We ran HSE06@PBE on cubic BAs in F-43m (+3.6% uniaxial strain along [111], other dimensions held) and found that its calculated bandgap energy is 1.75 eV. Experimentally, unstrained BAs (zincblende, F-43m) has a band gap of 1.82 eV.

We ran GW (G0W0 from PBE) on TiSiC2 in R3m (+0.75% biaxial strain in the (0001) plane) and found that its calculated bandgap energy is 1.81 eV.

We ran DFT-LDA on zinc-blende gallium antimonide (at 1 GPa) and found that its calculated bandgap energy is 0.18 eV. When GaSb (zincblende, F-43m) at ambient pressure is measured, the band gap is 0.67 eV (300 K).

We ran PW91 on B20 PtAl (at 3 GPa) and found that its calculated bandgap energy is 0.00 eV. Experiment gives PtAl (cubic chiral B20 (FeSi type), P213) at ambient pressure a band gap of 0 eV (metallic, no gap).

We ran GGA-PBEsol on Ta2VCN2 in P3m1 (on the lattice of Ta2NbCN2) and found that its calculated bandgap energy is 0.00 eV.

We ran HSE06@PBE on MgZn$_2$SSe$_2$ in #119 and found that its calculated bandgap energy is 2.97 eV.

We ran vdW-DF-C09 on sphalerite zinc telluride (+2% uniaxial strain along [111]) and found that its calculated bandgap energy is 1.09 eV. In experiments on unstrained ZnTe (cubic, F-43m), the band gap is 2.26 eV (300 K).

We ran DFT-LDA on Cd$_2$ZnTe$_3$ in #119 and found that its calculated bandgap energy is 0.73 eV.

We ran GGA-PBEsol on antifluorite sodium telluride (-1.6% uniaxial strain along [110]) and found that its calculated bandgap energy is 2.00 eV.

When Ba$_4$TeS$_3$ in #221 is calculated with r²SCAN+D3(BJ), the calculated bandgap energy is 2.30 eV.

We ran HSE06@PBE on AlGa$_2$P$_2$As in #119 and found that its calculated bandgap energy is 2.10 eV.

When zinc(II) oxide (ZnO) in #216 (at 4 GPa) is calculated with HSE06@PBE, the calculated bandgap energy is 2.51 eV. Experimentally, ZnO (zinc blende, F-43m) at ambient pressure has a band gap of 3.27 eV.

When ZnMg$_2$N$_2$ in #164 is calculated with MS2, the calculated bandgap energy is 0.90 eV.

We ran HSE06@PBE on marcasite-type ruthenium diarsenide in #58 (-2.25% biaxial strain in the (100) plane, other dimensions held) and found that its calculated bandgap energy is 0.76 eV. Measurements on unstrained RuAs2 (Pnnm) find an optical gap of 0.8 eV (powder, 295 K, approximate, diffuse reflectance).

We ran GLLB-SC on MgCdSe$_2$ in #156 and found that its calculated bandgap energy is 2.70 eV.

When ZrHfO$_4$ in #88 (on the lattice of ZrGeO4) is calculated with PBE0@PBE, the calculated bandgap energy is 7.06 eV.

When rock-salt cadmium sulphide in #225 is calculated with GGA-PBEsol (remark: doubtful: the gap is so narrow that the bands may be crossed or inverted), the calculated bandgap energy is 0.09 eV. Experimentally, CdS (phase not stated) has a band gap of 2.43 eV (298 K, direct, bulk value).

When Au2PdSn in P-6m2 is calculated with MS2, the calculated bandgap energy is 0.00 eV.

When NaNCO in R3m (at 2 GPa) is calculated with HSE06@PBE, the calculated bandgap energy is 6.03 eV.

We ran WC on Ga$_3$Pt in #223 and found that its calculated bandgap energy is 0.00 eV.

When NbVIr$_6$ in #225 is calculated with r²SCAN, the calculated bandgap energy is 0.00 eV.

When tetragonal magnesium fluoride (at 6 GPa) is calculated with PBE+D3(BJ), the calculated bandgap energy is 7.39 eV. When MgF2 (P42/mnm) at ambient pressure is measured, the band gap is 12.0 eV.

When ω-titanium (at 8 GPa) is calculated with GGA-PBEsol, the calculated bandgap energy is 0.00 eV. When Ti (hexagonal) at ambient pressure is measured, the band gap is 0 eV (a metal, no gap).

We ran GGA-PBEsol on LiI in Fm-3m and found that its calculated bandgap energy is 4.31 eV. Experiment gives LiI (Fm-3m) a band gap of 6.1 eV (NaCl structure).